r2SCAN+rVV10 gives a neutral Cu-on-Al antisite in TiCuAl [P-6m2] (36-atom cell) a D(E) averaged from about 0.4 eV below to about 0.4 eV above EF of 0.747 states/eV per atom.

DFT (PBEsol) predicts that Hg substituting for Ga (next to 1 As and 3 P) in Ga3P2As [P6_3mc] (1 in every 24 substituted) has a substitution energy E_sub of 1.6 eV.

DFT (PBEsol) predicts that Cd substituting for Mg (site 1 of 4) in SnIn2Mg9 [P4/mmm] (1 in every 36 substituted) has a D(E) averaged from about 0.4 eV below to about 0.4 eV above EF of 0.399 states/eV per atom.

r2SCANh predicts that Ta substituting for Ge in GeBi2Te4 [R-3m] (1 in every 4 substituted) has a theoretical widest gap in the density of states around EF of 0.421 eV, a theoretical energy separation between the highest filled and lowest empty states of 0.168 eV, a total spin moment per cell of 3 Bohr magnetons and a largest atomic spin magnetic moment of 1.846 Bohr magnetons. In experiments on undoped GeBi2Te4 (R-3m), the band gap is 0.2 eV.

HSEsol+SOC gives a (10-10)-oriented surface of Bi2NiAu [P-3m1] (3.8 Å thick) a theoretical band gap Eg of 0.0 eV.

DFT (r2SCAN) predicts that CuYBaS3 [Cmcm] has a unit-cell parameter a of 4.012 Å, a length of lattice vector b of 13.52 Å and a lattice parameter c of 10.24 Å.

HSE12s gives a neutral Ge-site vacancy (site 3 of 4) in IrRh3Ge4 [Pm] (calculated in a cell of 32 atoms) a D(E) averaged from about 0.4 eV below to about 0.4 eV above EF of 0.372 states/eV per atom.

PET-OMat-S+D3(BJ) (machine-learned potential) predicts that Sb4TeSe5 [Cm] has a volume of 27 Å^3/atom.

EV93 predicts that orthorhombic NbKO3 has an average electron effective mass of 0.58 m₀.

DFT (r2SCAN) gives Ni3Sn [P63/mmc] a unit-cell parameter a of 5.246 Å and a lattice parameter c of 4.207 Å. In experiments on it, a = 5.293, c = 4.243 Å (Mg3Cd type (D0_19), low-temperature form, Ni-rich limit of homogeneity range).

HISS predicts that a (010)-oriented surface of K2CsBr3 [Immm] (6.9 Å thick) has a theoretical Eg^dir of 5.867 eV.

DFT (PBEsol) gives a (11-20)-oriented surface of ScKO2 [P6_3/mmc] (4.8 Å thick) an ionization potential of 3.4 eV.

sX-LDA gives LaZrSi [P4/nmm] a D(E) averaged from about 0.2 eV below to about 0.2 eV above EF of 1.097 states/eV per atom.

PET-OMAD-S (machine-learned potential) predicts that Zn3HgSe2Te2 [Cm] has a modulus of rigidity (Hill average) of 21.21 GPa, an aggregate Young's modulus Y (VRH) of 55.91 GPa, a highest zone-center phonon frequency of the computed cell of 213.9 cm⁻¹, a mixing energy relative to Hg2SeTe and Zn2SeTe in the I-42m structure of 7.496 meV/atom, a ν_VRH of 0.318 and a vL (polycrystal) of 3.542 km/s.

DFT (r2SCAN) predicts that a neutral O interstitial in Sr2Bi3 [Pnna] (40-atom cell) has a D(E) averaged from about 0.4 eV below to about 0.4 eV above EF of 0.305 states/eV per atom.

hybrid DFT (HSE06) gives the (110) surface of Pd2AuZn [Fm-3m] (8.8 Å film) an E_vac − EF of 4.9 eV.